With r²SCAN, we obtain for Sn2Si4C3Ge3 in Cm ((010) in-plane biaxial strain of -2.4%) a cell volume per atom of 16.5 Å³/atom. Calculations on La2Mn3AuSi4 in P-4m2 with r²SCAN yield a net magnetization of 1.14 Bohr magnetons per atom. With PET-OMat-S (machine-learned potential), we obtain for hexagonal barium cobaltite ((0001) in-plane biaxial strain of +2%) a cell volume per atom of 14.1 Å³/atom. As measured, unstrained BaCoO3 (P-6m2) has a volume of 13.11 Å³/atom (diffraction). With revPBE, we obtain for the In-Sn compound InSn in Pm-3m an average DOS within approximately ±0.2 eV of the Fermi level of 0.555 states/eV per atom and a Fermi-surface average of v_F of 12.49 10⁵ m/s. With HSE06@PBE, we obtain for ReO3-type tungsten trioxide a computed direct band gap of 3.226 eV. Experimentally, WO3 (P21/c) has a smallest direct gap of 3.5 eV (direct optical gap, photoelectrochemical). With rVV10, we obtain for ordered Ge0.5Si0.5C in P-6m2 a ΔE_f of 0.52 eV/atom. With GGA-PBE, we obtain for InBN2 in P3m1 a computed bandgap energy of 0.82 eV. Calculations on Sn2GeSiO8 in P2/m with revPBE+D3(BJ) yield a wavenumber of the lowest-lying optical phonon at the Brillouin zone centre (negative if imaginary) of 103.9 cm^-1. With GGA-PBEsol, we obtain for chalcopyrite cadmium tin arsenide in I-42d a cell volume per atom of 28.0 Å³/atom. Calculations on B1 yttrium antimonide with GGA-PBEsol (remark: without LO-TO splitting) yield a maximum zone-center phonon frequency (no LO-TO splitting) of 170 cm^-1. With GGA-PBEsol, we obtain for SiSn in Cm (+3% biaxial strain in the (001) plane) an a-axis lattice constant of 17.23 Å, a b of 4.697 Å, a cell length c of 8.441 Å, a mass per unit volume of 5.650 g/cm³, an avg. NN distance r_NN of 2.669 Å and a minimum distance from Si to its nearest neighbors of 2.469 Å. Calculations on Ni12Al4C in P4/mmm with GGA-PBE yield a ΔE_f of -0.37 eV/atom. Calculations on the strontium titanium manganese oxide SrTi2Mn2O9 in Pmmn with PBE+U yield an a-axis lattice constant of 3.788 Å, a b of 14.35 Å and a cell length c of 6.189 Å. Calculations on MnCo in P-6m2 with GGA-PBEsol yield a wavenumber of the lowest-lying optical phonon at the Brillouin zone centre (negative if imaginary) of 224.2 cm^-1. With GGA-PBEsol, we obtain for NbTiSiGe in Pmm2 a mass per unit volume of 6.500 g/cm³, an avg. NN distance r_NN of 2.598 Å, an a-axis lattice constant of 3.578 Å, a b of 3.766 Å, a cell length c of 4.579 Å and an average Nb-site bond length (12 nearest neighbors) of 2.822 Å. Calculations on HgZn3S4 in P3m1 with GGA-PBEsol (remark: doubtful) yield a relative permittivity ε_r (electronic contribution, averaged over directions) of 6.989 and a static refractive index n(0) averaged over directions of 2.644.